{"compound": "kesterite Cu2ZnGeS4", "space_group": "I-4", "system": "Sc substituting for Zn, 1 in 5", "method": "HSE06", "theoretical widest gap near the Fermi level [eV]": 1.609, "net spin moment of the cell [μB]": 0.994, "largest spin moment on one atom [μB]": 0.433, "measured": "undoped Cu2ZnGeS4 (I-4): band gap 2.25 eV (single crystal, spectroscopic ellipsometry at room temperature)"}
{"compound": "Sr3NiPtO6", "space_group": "R-3c", "system": "neutral interstitial Pt (Pt(i)), 44-atom simulation cell", "method": "HSE06", "theoretical widest gap near the Fermi level [eV]": 2.545, "theoretical gap between filled and empty levels [eV]": 2.545, "net spin moment of the cell [μB]": 8, "largest spin moment on one atom [μB]": 1.729}
{"compound": "scheelite scandium vanadate", "system": "neutral O vacancy defect (Va(O)), 24-atom simulation cell", "method": "HSE06", "remark": "doubtful", "theoretical widest gap near the Fermi level [eV]": 2.510, "measured": "undoped ScVO4 (I41/amd): optical gap 3.49 eV (77 K, lowest band of the luminescence excitation spectrum)"}
{"compound": "SnPt2O6", "system": "atomically thin sheet", "method": "PBEsol", "theoretical widest gap near the Fermi level [eV]": 1.795, "theoretical gap between filled and empty levels [eV]": 1.795}
{"compound": "ramsdellite TiO2", "space_group": "Pnma", "system": "H substituting for O (site 2 of 2), 1 in 16", "method": "M06-2X", "remark": "doubtful", "theoretical widest gap near the Fermi level [eV]": 3.649, "theoretical gap between filled and empty levels [eV]": 3.649, "measured": "undoped TiO2 (phase not stated): band gap 3.2 eV"}
{"compound": "NaAlP2S6", "space_group": "Fdd2", "method": "LDA", "theoretical widest gap near the Fermi level [eV]": 2.483, "theoretical gap between filled and empty levels [eV]": 2.483}
{"compound": "SnGe5Si8", "space_group": "Cm", "system": "neutral Sn on the Ge site (Sn(Ge)) (next to 1 Ge, 1 Si and 2 Sn), 28-atom simulation cell", "method": "HSE06", "theoretical widest gap near the Fermi level [eV]": 0.425, "theoretical gap between filled and empty levels [eV]": 0.425}
{"compound": "Li2PbGeSe4", "space_group": "I-42m", "system": "neutral Se-on-Pb antisite, 32-atom cell", "method": "LDA", "theoretical widest gap near the Fermi level [eV]": 1.060, "theoretical gap between filled and empty levels [eV]": 1.060}
{"compound": "Mg2Cd2Se3Te", "space_group": "C2", "system": "S substituting for Se (site 2 of 2), 1 in 12", "method": "HSE06", "theoretical widest gap near the Fermi level [eV]": 2.373, "theoretical gap between filled and empty levels [eV]": 2.373}
{"compound": "Cs3CuF6", "space_group": "P-1", "system": "neutral Cs vacancy defect (Vac(Cs)) (8-fold site), 30-atom simulation cell", "method": "PBEsol", "theoretical widest gap near the Fermi level [eV]": 4.516, "theoretical gap between filled and empty levels [eV]": 0.000}
{"compound": "Ga4AlP2As3", "space_group": "Imm2", "system": "substitutional Bi on the As site (Bi(As)) (site 2 of 3), substituted fraction x = 1/15", "method": "HSE06", "theoretical widest gap near the Fermi level [eV]": 1.788, "theoretical gap between filled and empty levels [eV]": 1.788}
{"compound": "LaCuSe2", "space_group": "P21/c", "method": "HSE06", "theoretical widest gap near the Fermi level [eV]": 1.722, "theoretical gap between filled and empty levels [eV]": 1.722}
{"compound": "Ti3Pt2NiSi3", "space_group": "P3m1", "system": "neutral Pt vacancy defect (Vac(Pt)) (site 2 of 2), 36-atom simulation cell", "method": "HISS", "theoretical widest gap near the Fermi level [eV]": 0.887, "theoretical gap between filled and empty levels [eV]": 0.887}
{"compound": "delafossite CuGaO2", "space_group": "R-3m", "method": "M08-HX", "theoretical widest gap near the Fermi level [eV]": 6.080, "theoretical gap between filled and empty levels [eV]": 6.080, "measured": "band gap 2.55 eV (powder, optical absorption)"}
{"compound": "PbSnO3", "space_group": "C2/c", "method": "PBEsol", "theoretical widest gap near the Fermi level [eV]": 1.614, "theoretical gap between filled and empty levels [eV]": 1.614, "measured": "PbSnO3 (Fd-3m): band gap 2.8 eV (powder, UV-vis diffuse reflectance)"}
{"compound": "β-Ga2Se3", "space_group": "Cc", "system": "In substituting for Ga (site 2 of 2), 1 in 12", "method": "r2SCAN", "theoretical widest gap near the Fermi level [eV]": 1.566, "theoretical gap between filled and empty levels [eV]": 1.566, "measured": "undoped Ga2Se3 (β, Cc): band gap 2.04 eV (77 K, indirect, electroabsorption)"}
{"compound": "Ca3Al2As4", "space_group": "C2/c", "method": "SCAN+rVV10", "theoretical widest gap near the Fermi level [eV]": 1.385, "theoretical gap between filled and empty levels [eV]": 1.385}
{"compound": "Ga2S2Te", "space_group": "I41md", "system": "substitutional I on the Te site (I(Te)), substituted fraction x = 1/6", "method": "HSE06", "theoretical widest gap near the Fermi level [eV]": 2.330, "theoretical gap between filled and empty levels [eV]": 0.000}
{"compound": "InAl3P4", "space_group": "Cm", "method": "HISS", "theoretical widest gap near the Fermi level [eV]": 2.723, "theoretical gap between filled and empty levels [eV]": 2.723}
{"compound": "LiAgGa2S4", "space_group": "I-4", "method": "PBEsol", "theoretical widest gap near the Fermi level [eV]": 1.865, "theoretical gap between filled and empty levels [eV]": 1.865}
{"compound": "HfGeSiN4", "space_group": "Cm", "system": "neutral Ge on the Si site (Ge(Si)) (3-fold site), 28-atom simulation cell", "method": "DD-r2SCANH", "theoretical widest gap near the Fermi level [eV]": 2.690, "theoretical gap between filled and empty levels [eV]": 2.690}
{"compound": "WZ indium phosphide", "method": "HSE06", "theoretical widest gap near the Fermi level [eV]": 1.446, "theoretical gap between filled and empty levels [eV]": 1.446, "measured": "InP (P63mc): band gap 1.42 eV (nanostructure, 300 K, photoluminescence)"}
{"compound": "half-Heusler LiGaSi", "system": "substitutional Zn on the Ga site (Zn(Ga)), substituted fraction x = 1/16", "method": "GAM", "theoretical widest gap near the Fermi level [eV]": 0.550, "theoretical gap between filled and empty levels [eV]": 0.000}
{"compound": "GaAl5As3Sb3", "space_group": "Pmm2", "system": "substitutional Te on the Sb site (Te(Sb)) (site 3 of 3), substituted fraction x = 1/6", "method": "HSE06", "theoretical widest gap near the Fermi level [eV]": 1.450, "theoretical gap between filled and empty levels [eV]": 0.000}